Calculated properties

BaZrO2Cl2 [P4mm], at 8 GPa by DFT-PBEsol => mean atomic volume 16 Å^3/atom
elemental gallium-I, -4.5% biaxial strain in the (001) plane by DFT-PBEsol (remark: doubtful) => mean atomic volume 18 Å^3/atom; vs experimental value: unstrained Ga (Cmce): volume = 19.47 Å³/atom (diffraction)
Ti9Nb [P-6m2], at 10 GPa by PET-OMat-S (machine-learned potential) => mean atomic volume 16 Å^3/atom
1T-SnSSe by DFT (LDA) => mean atomic volume 23 Å^3/atom
RuCo [P2/m] by AM05 (remark: doubtful) => mean atomic volume 12 Å^3/atom
V2SnGeH2 [Pmm2] by PET-OMat-S (machine-learned potential) => mean atomic volume 12 Å^3/atom
ZrHfMo4N6 [P-3m1] by SevenNet-0 (machine-learned potential) => mean atomic volume 11 Å^3/atom
monoclinic hafnium(IV) oxide [P2_1/c], -1.5% biaxial strain in the (001) plane by DFT-PBEsol => mean atomic volume 11 Å^3/atom; vs experimental value: unstrained HfO2 (P21/c): volume = 11.53 Å³/atom (diffraction)
tantalum digermanide [I4/mmm], +1% uniaxial strain along [100] by PET-OMat-S (machine-learned potential) => mean atomic volume 17 Å^3/atom; vs experimental value: unstrained TaGe2 (P6222): volume = 15.79 Å³/atom (diffraction)
CaSrNb2O6 [Pmm2] by DFT-PBE => mean atomic volume 13 Å^3/atom
wurtzite GaN [P63mc], -1.2% uniaxial strain along [1-100] by DFT-PBEsol => mean atomic volume 11 Å^3/atom; vs experimental value: unstrained GaN (P63mc): volume = 11.52 Å³/atom (diffraction)
Ge2Si [P-3m1] by PET-OMat-S (machine-learned potential) => mean atomic volume 23 Å^3/atom
alpha-RhBi2 by SevenNet-0 (machine-learned potential) => mean atomic volume 25 Å^3/atom; vs experimental value: volume = 24.14 Å³/atom (diffraction)
Sc3Al2N5 [R-3m], +1% biaxial strain in the (11-20) plane by SevenNet-0 (machine-learned potential) => mean atomic volume 10 Å^3/atom
W7Mo [C2/m], -2.4% biaxial strain in the (001) plane by EAM (force field) => mean atomic volume 15 Å^3/atom
α-titanium [P6_3/mmc] by CHGNet 0.3.0 (machine-learned potential) => mean atomic volume 17 Å^3/atom; vs experimental value: volume = 17.66 Å³/atom (diffraction)